Calculated properties

Mg₂Sc₆O [#225], (110) biaxial strain, ε = -1.5% / SCAN+rVV10 / volume per atom 20.3 Å³ per atom
CsCdBiBr6 [P312] / DFT-LDA / E_form -1.29 eV per atom
NaPbRhH₆ [#216] / DFT (r2SCAN) / volume per atom 11.2 Å³ per atom
TiMnTe₄ [#164] / rev-vdW-DF2 / D(E) averaged from about 0.2 eV below to about 0.2 eV above E_F 0.608 states/eV per atom / spin polarisation near the Fermi level -24.06 % / maximum atom-resolved spin moment 2.776 μB / spin-orbit-induced magnetic anisotropy energy (positive for an easy axis) 0.313 meV per atom / magnetocrystalline anisotropy energy per unit volume (positive values favor an easy axis) 1.950 MJ/m³ / orbital magnetic moment of the most magnetic element 0.072 μB
Na₂PdNiO₄ [#10], FM configuration / hybrid DFT (HSE06) / maximum atom-resolved spin moment 1.689 μB
BN [F-43m], +2.4% shear strain between [110] and [001] / DFT (PBEsol) / computed smallest direct gap 8.349 eV [lab value: BN (hexagonal (layered), P63/mmc): smallest direct gap 6.42 eV (film, 300 K, photocurrent excitation spectroscopy)]
Ga₆AlPSb₆ [#44], (001) biaxial strain, ε = -2% / hybrid DFT (HSE06) / volume per atom 26.9 Å³ per atom
HgSiSe [P3m1], at 3 GPa / DFT (r2SCAN) / D(E) averaged from about 0.2 eV below to about 0.2 eV above E_F 0.275 states/eV per atom / average Fermi velocity 8.108 10⁵ m/s
In₂Ga₂NSb₃ [#156] / PET-OMat-S (machine-learned potential) / lowest zone-center optical phonon frequency (negative if imaginary) -116.6 cm⁻¹
AgInS₂ [#156], constrained to the AgInSe₂ lattice / DFT (r2SCAN) / average Fermi velocity 2.957 10⁵ m/s
CoNiCu₃Al₅ [#8] / DFT (r2SCAN) / ρ 5.609 g/cm3 / average nearest-neighbor distance ⟨d_NN⟩ 2.412 angstrom / lattice parameter a 11.86 angstrom / unit-cell edge length b 3.996 angstrom / unit-cell edge length c 6.593 angstrom / lattice angle β of the conventional cell 122.9 deg
Ta₄Ir₅P₅ [#82] / DFT (PBEsol) / average electron effective mass 0.37 m_e
MnCN₂ [#194] / DFT (r2SCAN) (remark: not the ground state) / compression modulus 106 GPa
MnNi₅ [#65] / DFT-LDA / D(E) averaged from about 0.2 eV below to about 0.2 eV above E_F 1.404 states/eV per atom / spin polarisation near the Fermi level -6.08 % / maximum atom-resolved spin moment 2.748 μB
Ru₇RhNi₂ [#156] / PET-OMat-S (machine-learned potential) / volume per atom 13.3 Å³ per atom
CoNi₂Ga [#123], (001) biaxial strain, ε = -2% / hybrid DFT (HSE06) (remark: without LO-TO splitting) / ω_max(Γ) 277 cm⁻¹
Rh₇Sn₃ [#12] / DFT (r2SCAN) / min. Sn–1NN distance 2.633 angstrom / longest Sn bond length in the first coordination shell 3.199 angstrom
RaCrS2 [P4/nmm], +4.5% biaxial strain in the (001) plane, other dimensions held / DFT (PBEsol) / total energy per atom referenced to zero strain 43.89 meV per atom / mean in-plane stress σ_∥ (positive = tensile) 5.901 GPa
NbCoNiAl [#216], (001) biaxial strain, ε_∥ = -1.5%, ε_⊥ = 0 / DFT (PBEsol) / orbital magnetic moment of the most magnetic element 0.020 μB / total energy per atom referenced to zero strain 8.704 meV per atom / mean in-plane stress σ_∥ (positive = tensile) -6.845 GPa
C₇H₆N₄Te₃ [#2] / rVV10 (remark: without LO-TO splitting) / ω_max(Γ) 3083 cm⁻¹
WV₄ [#87], (001) biaxial strain, ε = +2% / DFT (r2SCAN) / computed electronic band gap 0.00 eV
C16H11ClO [P1] / DFT-LDA (remark: doubtful) / average electron effective mass 6.07 m_e
SnP [R-3m] / r2SCAN+D3(BJ) / compression modulus 37 GPa
Cr3Sn [Pm-3n] / hybrid DFT (HSE06) / volume per atom 13.2 Å³ per atom
TaTi5Co2 [P-4m2] / DFT (r2SCAN) / E_form -0.07 eV per atom
LiAgBa₂Te₂F₂ [#115] / DFT (PBEsol) / E_form -2.18 eV per atom
orthorhombic PdGe / optPBE-vdW / volume per atom 16.8 Å³ per atom [lab value: volume 15.75 Å³/atom (diffraction)]
Pt2Co7Ni [P3m1], at 20 GPa / PBEsol+DMFT / highest long-lived on-site d-electron moment in the paramagnetic (PM) phase 0.871 μB / largest unscreened (instantaneous) d-shell local moment 1.639 μB / effective mass enhancement 2.120
Ca₇In₃O₂ [#65], at a pressure of 1 GPa / MACE-MPA-0 (machine-learned potential) / volume per atom 23.8 Å³ per atom
CaAu₄Bi₄ [#87] / DFT (r2SCAN) (remark: without LO-TO splitting) / ω_max(Γ) 181 cm⁻¹
Tl₃GaAlSb₅ [#44], (010) biaxial strain, ε_∥ = +1.6%, ε_⊥ = 0 / BLYP / computed electronic band gap 0.00 eV
MnMoPtNi [#47], constrained to the VMoPtNi lattice / DFT (r2SCAN) (remark: doubtful) / average nearest-neighbor distance ⟨d_NN⟩ 2.612 angstrom / Mn-site bond length averaged over the 12 nearest neighbours 2.675 angstrom